Task: estimate the GGA-PBE result for the (11-20) surface of SrMg2N2 in P-3m1 (3.6 Å film).
Answer: valence band maximum below the vacuum level 3.13 eV

Q: What does RPBE give for the Li₂AuAlAs₂ (11-20) surface in R3m (4.3 Å slab)?
A: The valence band maximum below the vacuum level is 4.41 eV.

Task: estimate the GGA-PBE result for a nanosheet of SnPtSe₃S.
Answer: valence band maximum below the vacuum level 5.50 eV

Task: estimate the HSE06@PBE result for the rutile-type SiO₂ (110) surface (11.9 Å slab).
Answer: valence band maximum below the vacuum level 9.34 eV
Experimentally, SiO2 (amorphous) has an ionisation energy of 9.4 eV.

Task: estimate the GGA-PBEsol result for the HfGeTe₄ (110) surface in Cmc2₁ (3.8 Å slab).
Answer: valence band maximum below the vacuum level 5.07 eV

Task: estimate the DFT-LDA result for a nanosheet of ordered Hf₀.₇₅Ti₀.₂₅S₂ in P2/m (1 monolayer).
Answer: valence band maximum below the vacuum level 6.39 eV

Task: estimate the GGA-PBE result for the (0001) surface of beta-Si3N4 in P63/m (7.3 Å film).
Answer: valence band maximum below the vacuum level 5.78 eV

Q: What does r²SCAN+rVV10 give for a nanosheet of WS₂ in P6₃/mmc (3-layer-thick film)?
A: The valence band maximum below the vacuum level is 5.32 eV.
When WS2 (R3m) is measured, the ionisation energy is 5.74 eV (film, 1 layer).

Q: What does HSE06@PBE give for a nanosheet of SnP₂S₆ in R3 (2-layer-thick film)?
A: The valence band maximum below the vacuum level is 6.86 eV.

Q: What does r²SCAN give for a nanosheet of CdBr₂?
A: The valence band maximum below the vacuum level is 7.63 eV.

Q: What does GGA-PBE give for the Al₂CO (11-20) surface in P-6m2 (6.9 Å slab)?
A: The valence band maximum below the vacuum level is 5.21 eV.

Task: estimate the HSE06@PBE result for the (11-20) surface of B2NP in R3m (8.7 Å film).
Answer: valence band maximum below the vacuum level 5.22 eV

Q: What does r²SCAN+D3(BJ) give for the ordered Ga₀.₈Al₀.₂Sb (11-20) surface in R3m (4.4 Å slab)?
A: The valence band maximum below the vacuum level is 5.11 eV.

Task: estimate the PBE0@PBE result for the ordered Ga₀.₇₅Al₀.₂₅As (010) surface in Cm (9.9 Å slab).
Answer: valence band maximum below the vacuum level 5.91 eV

Task: estimate the HSE06@PBE result for the zinc-blende Si₀.₅Ge₀.₅ (110) surface (9.8 Å thick hydrogen-passivated film).
Answer: valence band maximum below the vacuum level 4.86 eV

Q: What does HSE06@PBE give for the ZrSiC₂ (11-20) surface in P6₃mc (5.0 Å slab)?
A: The valence band maximum below the vacuum level is 4.13 eV.

Q: What does GGA-PBEsol give for the ordered Ga₀.₈Al₀.₂P (100) surface in I-4m2 (5.8 Å slab)?
A: The valence band maximum below the vacuum level is 5.45 eV.

Task: estimate the GGA-PBE result for the (10-10) surface of ZnTe in P6422 (9.9 Å film).
Answer: valence band maximum below the vacuum level 4.82 eV
Experimentally, ZnTe (cubic) has an ionisation energy of 5.76 eV (298 K, photoelectric threshold).

Q: What does GGA-PBE give for the ordered KCl₀.₆Br₀.₄ (100) surface in C2/m (6.6 Å slab)?
A: The valence band maximum below the vacuum level is 5.34 eV.

Task: estimate the GGA-PBEsol result for the (010) surface of ZrTiS4 in P21/m (5.5 Å film).
Answer: valence band maximum below the vacuum level 6.14 eV

Q: What does HSE give for a nanosheet of Bi₅SbTe₃Se₆ (remark: doubtful)?
A: The valence band maximum below the vacuum level is 5.73 eV.

Task: estimate the RPBE result for the Ba₃Cd₂As₄ (010) surface in C2/m (4.7 Å slab).
Answer: valence band maximum below the vacuum level 2.28 eV

Task: estimate the GGA-PBEsol result for the SnCSi₆ (11-20) surface in R3m (3.8 Å slab).
Answer: valence band maximum below the vacuum level 4.71 eV

Task: estimate the HSE result for the GeSi₂ (100) surface in I-4m2 (7.9 Å thick hydrogen-passivated film).
Answer: valence band maximum below the vacuum level 5.10 eV